Simulation summary

[r2SCAN+U] FeMnF5 in C2/c: gain of a spin spiral over the lowest collinear order = 1.4 meV per magnetic atom, twist of the spin spiral = 257 ° per nm, period of the spin spiral = 14 Å, angle from collinear of the spiral's nearest spins that turn = 48 °
[r2SCAN+rVV10] Ba2Sb in P2_1/c: volume = 48.2 Å³/atom
[r2SCAN meta-GGA] cubic Hf3N4 in I-43d: density = 13.02 g/cm³, energy above competing phases = 87 meV/atom, cohesive energy = 7.25 eV/atom [measured: density = 13.06 g/cm³ (cubic (c-Hf3N4))]
[r2SCAN+rVV10] InSb3 in R-3m: magnetic moment = 0.00 μB/atom
[r2SCAN meta-GGA] GeTaN3 in P6_1: formation energy = -0.56 eV/atom
[r2SCAN meta-GGA] Cu3BaPSe5 in P6_3/mmc: largest atomic moment = 0.19 μB, magnetisation = 0.01 T, size of the spin polarisation at Fermi level = 19 %, lead of parallel spins over the best other order = 10 meV per magnetic atom
[r2SCAN+rVV10] FeGa2Te4 in I-4: density = 5.56 g/cm³, cohesive energy = 3.27 eV/atom
[r2SCAN+U] RuCrMnO6 in P4_2nm: largest atomic moment = 2.60 μB, magnetisation = 0.39 T, size of the spin polarisation at Fermi level = 96 %
[r2SCAN meta-GGA] full-Heusler Fe2TaAl in Fm-3m, (111) surface, no spin (remark: may be polar): surface energy = 3.82 J/m2
[r2SCAN meta-GGA] MgCr2C in P63/mmc: density = 4.36 g/cm³, energy above competing phases = 107 meV/atom, cohesive energy = 3.97 eV/atom, states at Fermi level = 0.27 per eV per atom
[r2SCAN meta-GGA] CoMn3Th2 in P6_3/mmc: gain of a spin spiral over the lowest collinear order = 0.0 meV per magnetic atom, twist of the spin spiral = 0 ° per nm, angle from collinear of the spiral's nearest spins that turn = 0.00 °
[r2SCAN meta-GGA] Ir3Mn in P6_3/mmc: bulk modulus = 281 GPa
[HSE06 hybrid DFT] WVCaSrO6 in P-1: calculated band gap = 1.31 eV
[r2SCAN meta-GGA] V5La2Ba3O15 in P4/mmm: formation energy = -3.12 eV/atom
[r2SCAN meta-GGA] Y4B in Pmmn: volume = 27.4 Å³/atom
[r2SCAN meta-GGA] MoTiLiS4 in Imma: magnetic moment = 0.00 μB/atom
[r2SCAN+rVV10] URb3Te4 in P2/c: density = 4.95 g/cm³, energy above competing phases = 31 meV/atom, cohesive energy = 3.45 eV/atom
[r2SCAN meta-GGA] TiMnH in Pmma: largest atomic moment = 2.89 μB, magnetisation = 0.00 T, size of the spin polarisation at Fermi level = 0.00 %
[r2SCANh] Fr3TeO3I in P3: volume = 39.6 Å³/atom
[r2SCAN meta-GGA] Pt9Li4H27 in P6/mmm: magnetic moment = 0.00 μB/atom
[r2SCAN+rVV10] Ba2Sb2Te5 in Pnnm: formation energy = -1.01 eV/atom
[r2SCAN+U] Mo2Fe2CdO10 in P2_1/c: largest atomic moment = 3.89 μB, magnetisation = 0.00 T, lead of parallel spins over the best other order = -166 meV per magnetic atom
[HSE06 hybrid DFT] Na2Mg6(CO3)7 in P-3c1: formation energy = -2.06 eV/atom
[r2SCAN+U+rVV10] Fe6O8(OH)2·H2O in C2: density = 4.51 g/cm³, energy above competing phases = 48 meV/atom
[vdW-DF3-opt2] tetragonal BiLaOS2: magnetic moment = 0.00 μB/atom
[r2SCAN meta-GGA] Be2B2O5 in Cmc2_1: magnetic moment = 0.00 μB/atom
[r2SCAN meta-GGA] MnCrY2C4 in Pmn2_1: formation energy = -0.15 eV/atom
[r2SCAN+rVV10] bismuth chromite (BiCrO3) in R3c: volume = 11.8 Å³/atom [measured: BiCrO3 (C2/c): volume = 11.78 Å³/atom (7 K, diffraction)]
[r2SCAN+rVV10] Ti2VTeSe4 in P-1: volume = 21.8 Å³/atom
[r2SCAN meta-GGA] Zn2CaO3 in Pmn2_1: formation energy = -2.11 eV/atom
[r2SCAN+U+rVV10] Ni14O13F2 in R-3m: exfoliation energy = 24.7 meV/Å²
[r2SCAN meta-GGA] TiInN2 in P4/nmm: formation energy = -0.93 eV/atom